Computed values

- 2H-niobium(IV) sulfide in P6_3/mmc, no. 194: HSE06+D3(BJ) atomic volume 17.7 Å³ per atom
- tetragonal NiCoLaP2 in I-4m2, no. 119: hybrid DFT (HSE06) S-wave velocity of the polycrystalline material 3.200 km s⁻¹, θ_D from elastic constants 418.8 K
- triclinic Pb3ZrSr4O12 in P-1, no. 2, +1.6% biaxial strain in the (010) plane, other dimensions held: r²SCAN+SOC calculated lowest direct band-gap energy E_dir 1.512 eV
- AlN in R3m, -1.6% uniaxial strain along [0001]: DFT (r2SCAN) mean transverse strain ε_trans 0.273 %
- tetragonal CdBeSi2As4 in I-4, no. 82, -1.5% uniaxial strain along [001]: DFT (PBEsol) min. optical phonon freq. at Γ (imag. as negative) 69.81 cm⁻¹
- AgZn3InS5 in P1, at 2 GPa: DFT (PBEsol) (remark: without LO-TO splitting) maximum zone-center phonon frequency (no LO-TO splitting) 356 cm⁻¹
- rhombohedral Zn5HgCdS7 in R3m, no. 160: DFT (PBEsol) ΔH_f -0.69 eV atom⁻¹
- monoclinic BiSb3O2Se4 in Cm, no. 8: DFT (r2SCAN) (remark: doubtful) mean high-frequency relative permittivity 14.31, orientationally averaged refractive index in the long-wavelength limit 3.784
- rhombohedral Sn2Cs2O3 in R-3m, no. 166: r²SCAN0 atomic volume 25.7 Å³ per atom [experimental value: Sn2Cs2O3 (Pnma): volume = 26.63 Å³/atom (diffraction)]
- trigonal Ba2H3Br in P-3m1, no. 164, +4.5% shear strain between [11-20] and [1-100]: PBE0 calculated lowest direct band-gap energy E_dir 4.074 eV
- HfV3Ga2N2 in P3m1: hybrid DFT (HSE06) (remark: doubtful: it includes the strain energy of another functional's geometry) ΔH_f -0.84 eV atom⁻¹
- cubic YMg3 in Pm-3m, no. 221: DFT (LDA) calculated electronic band gap 0.00 eV
- CdY3N in Pm-3m: hybrid DFT (HSE06) Poisson's ratio (Hill) 0.191, longitudinal sound speed in the polycrystalline material 5.532 km s⁻¹, S-wave velocity of the polycrystalline material 3.420 km s⁻¹, θ_D from elastic constants 398.0 K
- tetragonal Zn4CdSSe4 in I-4m2, no. 119: PET-OMat-S (machine-learned potential) bulk modulus B_0 55 GPa
- Cd2HgBeS4 in Pmm2: DFT (r2SCAN) atomic volume 22.2 Å³ per atom
- tetragonal AuKC2 in P4_2/mmc, no. 131, -1.2% biaxial strain in the (001) plane: HISS calculated lowest direct band-gap energy E_dir 3.097 eV
- tetragonal ScGeO in P4/nmm, no. 129: hybrid DFT (HSE06) (remark: doubtful) density of states N(E) averaged over approximately E_F ± 0.2 eV 0.367 states/eV per atom
- tetragonal NbTiLa2Ge2 in P-4m2, no. 115: MACE-MPA-0 (machine-learned potential) atomic volume 23.2 Å³ per atom
- BaYSe2F in P4/mmm, -3% biaxial strain in the (001) plane: DFT (r2SCAN) energy relative to the unstrained structure 25.19 meV atom⁻¹, mean in-plane stress (negative in compression) -5.283 GPa
- TaPt in Pmma, +1% uniaxial strain along [001]: MACE-MPA-0 (machine-learned potential) (remark: without LO-TO splitting) maximum zone-center phonon frequency (no LO-TO splitting) 141 cm⁻¹
- rhombohedral InScN2 in R-3m, no. 166, at 10 GPa: DFT (PBEsol) atomic volume 11.3 Å³ per atom
- cinnabar-type mercury oxide: HSE12s calculated lowest direct band-gap energy E_dir 2.839 eV
- rhombohedral LiLaSTe in R-3m, no. 166, +0.75% biaxial strain in the (10-10) plane: HSE12s calculated electronic band gap 2.81 eV
- orthorhombic Si2CN4 in Aea2, no. 41, +2.4% uniaxial strain along [100]: HISS calculated electronic band gap 6.48 eV